{"formula": "NbFeO₃", "sg": "Cmcm", "xc": "PBE+U", "volume [Å³/atom]": 11.8}
{"formula": "6H-SiC", "sg": "P6₃mc", "case": "+1.5% biaxial strain in the (0001) plane, other dimensions held", "xc": "GW (G0W0 from PBE)", "theoretical band gap [eV]": 2.77, "measured": "unstrained SiC (6H, P63mc): band gap 3.0 eV (300 K)"}
{"formula": "PdAl2", "sg": "Fm-3m", "xc": "DFT-PBE", "elastic constant C44 [GPa]": 38.01, "Drude plasma energy (mean over directions) [eV]": 8.260, "resistivity times mean free path, ρλ (mean over directions) [10⁻¹⁶ Ω m²]": 7.979, "Poisson's ratio (Hill average)": 0.362, "longitudinal speed of sound in a polycrystal [km/s]": 5.521, "transverse speed of sound in a polycrystal [km/s]": 2.569}
{"formula": "paratellurite (TeO₂)", "case": "+0.8% biaxial strain in the (001) plane", "xc": "PET-OMat-S (machine-learned potential)", "volume [Å³/atom]": 16.0, "measured": "unstrained TeO2 (P41212): volume 14.66 Å³/atom (diffraction)"}
{"formula": "Ga₂CaSi₂O₈", "sg": "P3̄c1", "xc": "DFT-PBE", "hole mass (harmonic mean over directions) [m_e]": 2.843}
{"formula": "YSiGeNbO₈", "sg": "I4̄m2", "xc": "DFT (LDA)", "density [g/cm³]": 5.098, "mean distance to the nearest neighbour [Å]": 1.752, "lattice constant a [Å]": 6.663, "lattice constant c [Å]": 6.024, "mean distance from the Y site to its 8 nearest neighbours [Å]": 2.271}
{"formula": "Ti₃SrBa₂O₉", "sg": "Amm2", "case": "-1.2% biaxial strain in the (001) plane", "xc": "MACE-MPA-0+D3(BJ) (machine-learned potential)", "energy relative to the unstrained cell [meV/atom]": 4.141, "mean in-plane stress, positive in tension [GPa]": -4.448}
{"formula": "VCsSi₂O₆", "sg": "Pmn2₁", "xc": "PBE+U", "largest spin moment on one atom [μB]": 1.890}
{"formula": "diamond cubic Si", "xc": "DFT (LDA)", "theoretical smallest direct gap [eV]": 2.529, "measured": "smallest direct gap 3.4 eV (298 K, at Γ)"}
{"formula": "AgCaAs", "sg": "P6₃/mmc", "xc": "SevenNet-l3i5 (machine-learned potential)", "energy of formation [eV/atom]": -0.75}
{"formula": "wurtzite GaP", "sg": "P63mc", "xc": "DFT-PBEsol", "volume [Å³/atom]": 20.1, "measured": "GaP (F-43m): volume 20.24 Å³/atom (diffraction)"}
{"formula": "BiRbF₄", "sg": "R3̄m", "xc": "DFT-r2SCAN", "remark": "doubtful", "mean electron mass [m_e]": 1.30}
{"formula": "V₂TiNbO₈", "sg": "Pm", "xc": "MACE-MPA-0 (machine-learned potential)", "remark": "without LO-TO splitting", "top optical phonon [cm-1]": 719}
{"formula": "α-NaS", "sg": "P6̄2m", "case": "-1% uniaxial strain along [1-100]", "xc": "DFT-PBE", "lattice constant a [Å]": 7.621, "lattice constant c [Å]": 5.389, "density [g/cm³]": 2.009, "mean distance to the nearest neighbour [Å]": 2.523, "shortest distance from Na to its first shell of neighbours [Å]": 2.849, "longest distance from Na to its first shell of neighbours [Å]": 2.957, "measured": "unstrained NaS (α, Na2O2 type, P-62m): a = 7.629, c = 5.394 Å (X-ray diffraction), density 2.01 g/cm³"}
{"formula": "Al₅InAs₆", "sg": "P3m1", "xc": "DFT-PBEsol", "volume [Å³/atom]": 23.7}
{"formula": "SnSiO₄", "sg": "Cmmm", "case": "+1% uniaxial strain along [001]", "xc": "GW (G0W0 from PBE)", "theoretical band gap [eV]": 3.62}
{"formula": "Nowotny–Juza ZnLiAs", "xc": "MACE-MPA-0 (machine-learned potential)", "volume [Å³/atom]": 17.9}
{"formula": "ZrHfI₈", "sg": "P2", "xc": "PBE+D3(BJ)", "hole mass (harmonic mean over directions) [m_e]": 0.629}
{"formula": "eta2-AlCu", "sg": "C2/m", "case": "+1.2% biaxial strain in the (001) plane", "xc": "EAM (force field)", "volume [Å³/atom]": 13.6, "measured": "unstrained AlCu (C2/m): volume 14.03 Å³/atom (diffraction)"}
{"formula": "rock-salt BaS", "case": "+2% uniaxial strain along [110], other dimensions held", "xc": "DFT-PBEsol", "theoretical band gap [eV]": 1.98, "measured": "unstrained BaS (Fm-3m): band gap 4.0 eV"}
{"formula": "Ni₃TiGeSi₃", "sg": "Pm", "xc": "PET-OMat-S (machine-learned potential)", "remark": "doubtful: it relaxed to a cell whose proportions differ from the given one's by over 8%; without LO-TO splitting", "top optical phonon [cm-1]": 386}
{"formula": "cubic SrZrO3", "sg": "Pm-3m", "xc": "revTPSS", "mean electron mass [m_e]": 0.50}
{"formula": "MnCr₂Sb₃", "sg": "P3̄m1", "case": "+1% biaxial strain in the (0001) plane, other dimensions held", "xc": "DFT-r2SCAN", "theoretical band gap [eV]": 0.00}
{"formula": "CuAu-ordered GaInSb₂", "case": "+1% biaxial strain in the (001) plane, other dimensions held", "xc": "DFT (LDA)", "mean distance to the nearest neighbour [Å]": 2.691, "shortest distance from Ga to its first shell of neighbours [Å]": 2.661, "longest distance from Ga to its first shell of neighbours [Å]": 2.661}